DFT results

Calculations on AlPu2Si2 in Immm, orthorhombic with r2SCAN meta-GGA yield a formation energy of -0.56 eV/atom.

With r2SCAN meta-GGA, we obtain for InVO4 in Cmcm a density of 4.69 g/cc, an energy relative to the most stable decomposition products of -44 meV atom⁻¹ and a cohesive energy per atom of 5.33 eV/atom. When InVO4 (phase not stated) is measured, the density is 4.61 g/cm³ (crystalline phase).

Calculations on CuPt-ordered Ga2AsP in R3m with G0W0 with spin-orbit coupling yield a computed energy gap of 2.02 eV. Experimentally, Ga2AsP (alloy, F-43m) has a band gap of 2.0 eV (300 K).

Calculations on ZnBe3Se4 in R3m with r2SCAN meta-GGA yield a shear elastic modulus of 47 GPa and a Young's modulus of 116 GPa.